Compound & Symmetry & Case & Theory & Calculated smallest direct gap [eV] & experiment \\
\hline
Sn$_{3}$SSe$_{2}$(10$\bar{1}$0) surface & #164 & slab thickness = 10.8 Å & DFT (PBE) & 0.250 & - \\
perovskite BaZrS3 & Pnma & (001) surface, 6.9 Å film & HSE06@PBE & 2.806 & bulk BaZrS3 (Pnma): band gap 1.78 eV (powder, diffuse reflectance) \\
ordered Al$_{0.5}$Ga$_{0.5}$As(010) surface & #8 & slab thickness = 4.0 Å & HSE06@PBE & 2.627 & - \\
orthorhombic NaO4Cl & Cmcm & (001) surface, 7.1 Å film & PW91 & 6.214 & - \\
rutile (titanium dioxide) & - & (001) surface plane, slab thickness = 8.8 Å & DFT (PBEsol) & 2.570 & bulk TiO2 (rutile, P42/mnm): smallest direct gap 3.2 eV \\
PtHfS$_{2}$Se$_{2}$ & #6 & - & rev-vdW-DF2 & 0.672 & - \\
Cs2AgGaCl6 & P-3m1 & (11-20) surface, 14.8 Å film & HSE06 hybrid DFT & 3.681 & - \\
moganite (silica) & - & (001) surface plane, slab thickness = 13.7 Å & PBE0@PBE & 4.804 & bulk SiO2 (P42/mnm): optical gap 8.75 eV (single crystal, 290 K, optical absorption threshold) \\